Q: What does DFT-PBEsol give for tetragonal Hf4N2O5 (I4cm)?
A: The B0 is 237 GPa.

Task: estimate the DFT-PBEsol result for tetragonal BaAgTeF (P4/nmm).
Answer: B0 49 GPa

Q: What does DFT-PBEsol give for W4PdGaS8 (F-43m)?
A: The B0 is 137 GPa.

Task: estimate the DFT (r2SCAN) result for Fe2Al3 (I4/mmm).
Answer: B0 75 GPa

Task: estimate the AM05 result for cubic Sr3SnSe (Pm-3m).
Answer: B0 29 GPa

Task: estimate the PET-OMat-S (machine-learned potential) result for tetragonal NbCrW (P-4m2).
Answer: B0 226 GPa

Task: estimate the PET-MAD-S 1.6 (machine-learned potential) result for trigonal RaMgAsH (P3m1).
Answer: B0 40 GPa

Q: What does PET-MAD-S 1.6 (machine-learned potential) give for rhombohedral CsMg2Zn2Bi3 (R-3m)?
A: The B0 is 27 GPa.

Q: What does PET-MAD-S 1.6 (machine-learned potential) give for orthorhombic WCu6Al5 (Cmmm)?
A: The B0 is 131 GPa.

Q: What does MACE-MPA-0 (machine-learned potential) give for tetragonal Sc4IrCu3 (P4/mmm)?
A: The B0 is 95 GPa.

Q: What does PET-MAD-S 1.6 (machine-learned potential) give for BeAg2HfS4 (I-42m)?
A: The B0 is 66 GPa.

Q: What does PET-OMat-S (machine-learned potential) give for orthorhombic LAO (LaAlO3) (Imma) (cell parameters taken from LaVO3)?
A: The B0 is 101 GPa.
In the lab, unstrained LaAlO3 (R-3c) shows a bulk modulus of 190 GPa.

Task: estimate the DFT (r2SCAN) result for tetragonal manganese(II) sulfide (MnS) (I-4m2).
Answer: B0 61 GPa
When MnS (alabandite, Fm-3m) is measured, the bulk modulus is 81 GPa (XRD under pressure).

Task: estimate the PET-OMAD-S (machine-learned potential) result for rhombohedral MgAgCl3 (R-3).
Answer: B0 44 GPa

Task: estimate the CHGNet 0.3.0 (machine-learned potential) result for monoclinic lanthanum disilicate (La2Si2O7) (C2/m) (remark: doubtful: the cell is unstable against strain in DFT).
Answer: B0 110 GPa

Task: estimate the DFT-PBEsol result for tetragonal Mn2Al (I4/mmm).
Answer: B0 225 GPa

Q: What does PET-OMat-S (machine-learned potential) give for C4H14I2CoN2O6 (P21/c)?
A: The B0 is 12 GPa.

Q: What does DFT-PBEsol give for tetragonal WRh3 (I4/mmm)?
A: The B0 is 317 GPa.

Task: estimate the SevenNet-0+D3(BJ) (machine-learned potential) result for orthorhombic Ba2TiOS3 (Immm).
Answer: B0 85 GPa

Q: What does DFT-PBEsol give for CdSiO3 (R-3)?
A: The B0 is 187 GPa.

Task: estimate the PET-MAD-S 1.6+D3(BJ) (machine-learned potential) result for monoclinic ScAg2AsS4 (P2/m).
Answer: B0 78 GPa

Q: What does PBEsol+D3(BJ) give for rhombohedral KZn4P3 (R-3m)?
A: The B0 is 65 GPa.

Task: estimate the DFT-PBEsol result for orthorhombic Hf3AlP (Cmcm).
Answer: B0 126 GPa

Q: What does DFT (LDA) give for orthorhombic In3GaAs2Sb2 (Pmm2)?
A: The B0 is 54 GPa.